AlMoIrRh (space group Pmmm) by DFT-r2SCAN → compression modulus 255 GPa
Ru4Zr2TiGe2Si2 (space group Immm) by PET-OMAD-S (machine-learned potential) → GH 73.40 GPa, E_Hill 194.5 GPa, VRH Poisson's ratio 0.325, polycrystalline longitudinal sound velocity 5.893 km/s, shear sound speed (polycrystalline) 3.001 km/s, Debye temperature ΘD from the average sound velocity 401.7 K
WRu5 (space group P-62m) by AM05 → N(E) within ~0.2 eV of EF 0.760 states/eV per atom
ordered Sr0.5Ca0.5PtAl3 (space group Amm2) by DFT-HSE06 → ΔEf -0.74 eV per atom
Bi6OsO12 (space group R-3) by DFT-r2SCAN → N(E) within ~0.4 eV of EF 0.321 states/eV per atom
Au3AlO6 (space group C2/m), under uniaxial strain of +0.5% in the [010] direction by DFT-HSE06 → theoretical energy band gap 2.34 eV
VKN2 (space group Fd-3m) by HSE03 → lowest optical phonon frequency at Γ (imaginary shown as negative) -141.8 cm^-1
neptunium(III) iodide (space group P63/m) by DFT-PBEsol (remark: not the ground state; without LO-TO splitting) → top zone-centre optical mode 116 cm^-1
Ag3Ge (space group Pm-3m) by DFT-PBEsol → N(E) within ~0.4 eV of EF 0.312 states/eV per atom
SiGe3C (space group Imm2) by MACE-MPA-0 (machine-learned potential) → compression modulus 94 GPa
GaIn2P2As (space group I4mm) by DFT (LDA) → ΔEf -0.01 eV per atom
AgCu3 (space group Pmmn) by MS-PBEl → theoretical energy band gap 0.00 eV
ordered W0.75Mo0.25O3 (space group I4mm), under uniaxial strain of -2.4% in the [100] direction by DFT-PBEsol → median of the energy distribution of optical transitions 4.562 eV, energy difference ΔE with respect to the unstrained lattice 12.29 meV/atom, stress along the uniaxial loading direction (positive for tension) -11.55 GPa
ordered In0.75Ga0.25As0.5Sb0.5 (space group Amm2) by PET-OMat-S (machine-learned potential) → compression modulus 45 GPa
C3H6N10O3 (space group P1), pressurized to 4 GPa by r2SCAN+D3(BJ) → cell volume per atom 8.1 Å³ per atom [experiment: C3H6N10O3 (P1) at ambient pressure: volume = 9.53 Å³/atom (296 K, diffraction)]
Sr2TeCl2 (space group P-3m1) by rev-vdW-DF2 → elastic tensor component C33 49.52 GPa, elastic tensor component C44 25.50 GPa, VRH Poisson's ratio 0.296, polycrystalline longitudinal sound velocity 3.876 km/s, shear sound speed (polycrystalline) 2.084 km/s, Debye temperature ΘD from the average sound velocity 219.1 K
C16H10ZnN4O2 (space group P-1) by r2SCAN+D3(BJ) (remark: doubtful: it relaxed to a cell whose proportions differ from the given one's by over 8%) → compression modulus 17 GPa
sodium indate (space group R-3m) by SevenNet-l3i5 (machine-learned potential) → cell volume per atom 12.9 Å³ per atom
hcp Ru (space group P63/mmc) by GFN1-xTB (tight binding) → lowest optical phonon frequency at Γ (imaginary shown as negative) 157.6 cm^-1
Hg4SnSe5 (space group R-3m) by DFT-r2SCAN (remark: doubtful) → N(E) within ~0.2 eV of EF 0.261 states/eV per atom
orthorhombic SnTi3 by DFT-r2SCAN → cell volume per atom 17.8 Å³ per atom
AlNiPdHf (space group P-3m1) by SevenNet-0 (machine-learned potential) → elastic tensor component C44 34.44 GPa, VRH Poisson's ratio 0.390, polycrystalline longitudinal sound velocity 4.620 km/s, shear sound speed (polycrystalline) 1.961 km/s, Debye temperature ΘD from the average sound velocity 262.8 K
Zn2LaSrSi2 (space group P-3m1), +2.25% biaxial (0001) strain at constant perpendicular cell length by SG4 → N(E) within ~0.2 eV of EF 0.427 states/eV per atom, energy difference ΔE with respect to the unstrained lattice 12.00 meV/atom, average of the two in-plane principal stresses (tension taken as positive) 3.781 GPa
Pd8Zr (space group I4/mmm) by EAM (force field) → cell volume per atom 15.7 Å³ per atom